Simulation summary

According to DFT (PBEsol), rhombohedral ScZnAlO4 (space group R3m, No. 160) (ε_biax = -2% in the (0001) plane) has a strain component in the direction normal to (0001) of 1.706 %.

At the rev-vdW-DF2 level, zinc-blende lead monoselenide shows an enthalpy of formation of -0.3 eV atom⁻¹. Experiment gives PbSe (NaCl type, Fm-3m) a formation enthalpy of -0.516 eV/atom (298 K).

According to DFT (PBE), NaCl-type stannous selenide (ε_biax = +0.8% in the (001) plane) has a volume per atom of 29 Å³/atom. Experimentally, unstrained SnSe (Fm-3m) has a volume of 27.27 Å³/atom (diffraction).

According to GFN1-xTB (tight binding), orthorhombic ordered InP0.5As0.5 (space group Pmm2, No. 25) (ε_biax = +1.5% in the (001) plane) has an E(ε) − E(0) of 2.196 meV atom⁻¹ and an average in-plane stress (tensile positive) of 0.868 GPa.

According to DFT (PBEsol), orthorhombic PbBiFeTiO6 (space group Imm2, No. 44) (ε_biax = +2% in the (001) plane) has a largest on-site spin moment of 3.874 Bohr magnetons, an E(ε) − E(0) of 4.918 meV atom⁻¹ and an average in-plane stress (tensile positive) of 2.977 GPa.

According to DFT (PBE), monoclinic Pb4C3Ge (space group Cm, No. 8) has a volume per atom of 21 Å³/atom.

At the DFT-LDA level, monoclinic ordered Ge1.5Si1.5N4 (space group C2, No. 5) (uniaxial strain ε = -1.2% along [001]) shows a distance from Si to its farthest first-shell neighbor of 1.753 Å and an average strain perpendicular to the loading direction of 0.424 %.

According to DFT (PBE), trigonal ordered Cd0.25Hg0.25Zn0.5S (space group P3m1, No. 156) (remark: doubtful) has a static k value of 13.

At the DFT (PBE) level, ZrTi3Si4 (space group Pmm2) (at 5 GPa) shows a volume per atom of 15 Å³/atom.

According to DFT (PBEsol), monoclinic TaSbO5 (space group Pm, No. 6) (ε_biax = -4.5% in the (001) plane) has a distance from Ta to its farthest first-shell neighbor of 2.197 Å and a strain component in the direction normal to (001) of 0.324 %.

According to vdW-DF-cx, tetragonal perovskite barium metatitanate (uniaxial strain ε = +1% along [001]) has an E(ε) − E(0) of 0.380 meV atom⁻¹ and a σ (uniaxial, tension positive) of 0.990 GPa.

According to PET-OMat-S (machine-learned potential), orthorhombic ordered Hf0.5Ti0.5Mo0.5W0.5O4 (space group Pmmm, No. 47) (under biaxial strain of +2% in the (100) plane, other dimensions fixed) (remark: doubtful: it relaxed to a cell whose proportions differ from the given one's by over 8%) has an E(ε) − E(0) of 12.38 meV atom⁻¹ and an average in-plane stress (tensile positive) of 7.825 GPa.

According to DFT (PBE), rhombohedral BiRuFe2O6 (space group R3, No. 146) has a net magnetic moment μ of 0.1 Bohr magnetons per atom.

According to DFT (PBEsol), FePt2Pd (space group Pmmm) has a net magnetic moment μ of 0.9 Bohr magnetons per atom.

At the CHGNet 0.3.0+D3(BJ) (machine-learned potential) level, tetragonal TiGeO4 (space group P-42_1m, No. 113) (ε_biax = -1.5% in the (001) plane) shows a volume per atom of 10 Å³/atom.

According to DFT (PBEsol), monoclinic ordered Cd0.25Zn0.75S0.75Te0.125Se0.125 (space group Pm, No. 6) (ε_biax = +2% in the (100) plane) has an a of 6.734 Å, a unit cell dimension b of 4.033 Å, a unit-cell edge length c of 13.49 Å, a volumetric mass density of 4.682 g/cm^3, an average nearest-neighbor distance of 2.390 Å and a shortest Te–neighbor distance in the first coordination shell of 2.563 Å.

According to DFT (PBEsol), Sc5InN6 (space group C2/m) has an enthalpy of formation of -1.7 eV atom⁻¹.

According to PET-MAD-S 1.6 (machine-learned potential), cubic Laves phase NaAu2 (under 10 GPa) has a volume per atom of 18 Å³/atom. Measurements on NaAu2 (Fd-3m) at ambient pressure find a volume of 20.16 Å³/atom (diffraction).

At the DFT (PBEsol) level, orthorhombic ordered SrHf0.5Zr0.5O3 (space group Amm2, No. 38) shows a conduction-band effective mass of 0.67 mₑ.

According to WC, a 2D form of HfZr2S6 has a calculated E_g^dir of 1.162 eV.

According to PET-OMat-S (machine-learned potential), Au3Sn (space group Fm-3m) has an enthalpy of formation of 0.0 eV atom⁻¹.

At the MACE-MPA-0 (machine-learned potential) level, rhombohedral ordered Sc0.5In0.5N (space group R-3m, No. 166) shows a single-crystal elastic constant C44 of 83.41 GPa.

According to DFT (r2SCAN), monoclinic Y3Sc2GaN6 (space group Cm, No. 8) has an enthalpy of formation of -1.7 eV atom⁻¹.

At the EAM (force field) level, tetragonal NiFe (space group P4mm, No. 99) (ε_biax = -1% in the (001) plane) shows a volume per atom of 10 Å³/atom. Experimentally, unstrained NiFe (P4/mmm) has a volume of 11.49 Å³/atom (diffraction).

According to DFT (PBEsol), chalcopyrite copper indium selenide (space group I-42d, No. 122) has a volume per atom of 24 Å³/atom. As measured, CuInSe2 (I-42d) has a volume of 24.29 Å³/atom (diffraction).

At the SevenNet-l3i5 (machine-learned potential) level, cubic Ti3InN4 (space group Pm-3m, No. 221) (with the lattice vectors of Zr3InN4) shows a G_Hill of 62.54 GPa, a VRH Young's modulus of 157.9 GPa, a single-crystal elastic constant C11 of 156.5 GPa, a single-crystal elastic constant C12 of 87.64 GPa, a single-crystal elastic constant C44 of 93.21 GPa and a ν (Hill average) of 0.262.

According to DFT-LDA, rhombohedral ordered TiGe0.25Si0.75 (space group R3, No. 146) has an enthalpy of formation of -0.6 eV atom⁻¹.

At the DFT-LDA level, rhombohedral ordered Mg0.5Cd0.5Se (space group R3m, No. 160) shows an enthalpy of formation of -0.9 eV atom⁻¹.

At the hybrid DFT (HSE06) level, orthorhombic Mg2CrMoO8 (space group Amm2, No. 38) (uniaxial strain ε = -2.25% along [100]) (remark: doubtful: the run may have ended in a false, metastable or unconverged electronic or spin state) shows a calculated band-gap energy of 3.9 eV.

According to DFT (PBE), cubic hafnium(IV) silicate (space group F-43m, No. 216) has a volume per atom of 24 Å³/atom. Experiment gives HfSiO4 (I41/amd) a volume of 10.73 Å³/atom (diffraction).

At the DFT (PBEsol) level, MnP-type NiSi (space group Pnma) shows a D(E) averaged from about 0.4 eV below to about 0.4 eV above E_F of 0.286 states/eV per atom.

According to DFT-LDA, trigonal Al3P2As (space group P3m1, No. 156) has a lowest Γ-point phonon frequency excluding acoustic modes (imaginary reported as negative) of 75.66 cm-1 and an orientationally averaged electronic relative permittivity ε_r,∞ of 8.689.